Calculated properties

Q: What does MACE-MPA-0 (machine-learned potential) give for trigonal As3B4Ga2Sb3 [P3m1, #156]?
A: The formation energy per atom is 0.2 eV per atom.

Q: What does PET-OMat-S (machine-learned potential) give for tetragonal Al2BOs2Y [P4/mmm, #123]?
A: The elastic stiffness c44 is 62.64 GPa, the Poisson's ratio (Voigt–Reuss–Hill average) is 0.248, the longitudinal wave velocity of the polycrystalline aggregate is 5.543 km s⁻¹, the polycrystalline transverse sound velocity is 3.208 km s⁻¹ and the elastic Debye temperature θD is 419.4 K.

Q: What does r2SCAN give for orthorhombic Al2GaN3 [Cmc21, #36]?
A: The lowest q = 0 optical phonon frequency ν_opt (minus sign if imaginary) is 183.2 1/cm, the mean κ_lat (T = 300 K) is 112.4 W/m-K and the average lattice thermal conductivity of the isotopically pure crystal at room temperature is 116.7 W/m-K.

Q: What does PBEsol give for tetragonal O3Y2Zr [I4/mmm, #139]?
A: The theoretical E_gap is 0.0 eV.

Task: estimate the HSE06 result for monoclinic CsS2V [C2/c, #15] (uniaxially strained by -3% along [010], zero transverse strain).
Answer: largest single-site spin moment (m_max) 0.015 μ_B

Q: What does WC give for tetragonal AgHfSc4 [P4/mmm, #123]?
A: The average DOS within approximately ±0.2 eV of the Fermi level is 1.539 states/eV per atom.

Q: What does PET-OMat-S (machine-learned potential) give for rhombohedral CGe3 [R-3m, #166] (in the Si3C lattice) (remark: without LO-TO splitting)?
A: The highest Γ-point phonon frequency is 759 1/cm.

Q: What does HSE06 give for LaAgMoWO8 [I-4]?
A: The average volume per atom is 14 Å³ per atom.

Q: What does LDA give for tetragonal ordered Sn0.8Ge0.2Te [I4, #79]?
A: The lowest q = 0 optical phonon frequency ν_opt (minus sign if imaginary) is 14.24 1/cm.

Task: estimate the HSE06 result for monoclinic Se6TaTe2Ti3 [P2/m, #10].
Answer: average DOS within approximately ±0.4 eV of the Fermi level 0.313 states/eV per atom

Task: estimate the SevenNet-l3i5 (machine-learned potential) result for LaRu2Si2N [I4/mmm].
Answer: elastic stiffness c44 35.69 GPa, Poisson's ratio (Voigt–Reuss–Hill average) 0.385, longitudinal wave velocity of the polycrystalline aggregate 5.550 km s⁻¹, polycrystalline transverse sound velocity 2.402 km s⁻¹ and elastic Debye temperature θD 316.6 K

Task: estimate the PBEsol result for monoclinic ordered InSe0.5S0.5 [P2/m, #10] (remark: doubtful: it relaxed to a cell whose proportions differ from the given one's by over 8%).
Answer: polycrystalline transverse sound velocity 1.856 km s⁻¹ and elastic Debye temperature θD 211.8 K

Q: What does PBEsol give for tetragonal Co2NbSi2Ta [P-4m2, #115] (remark: doubtful)?
A: The one-third of the trace of the high-frequency dielectric tensor is 20.97 and the zero-frequency electronic refractive index (directional average) is 4.580.

Q: What does r2SCAN give for tetragonal BaP2Rh2 [I4/mmm, #139]?
A: The lattice constant a is 3.938 Å, the c is 12.79 Å, the mass per unit volume is 6.785 g cm⁻³ and the ⟨dNN⟩ is 2.553 Å.
Experiment gives it a = 3.939, c = 12.576 Å (ThCr2Si2-type tetragonal, ceramic, 300 K, powder XRD).

Task: estimate the LDA result for cubic CuHf2Pd [Fm-3m, #225].
Answer: formation energy per atom -0.4 eV per atom

Task: estimate the LAK result for trigonal TaW5 [P-3m1, #164].
Answer: formation energy per atom -0.1 eV per atom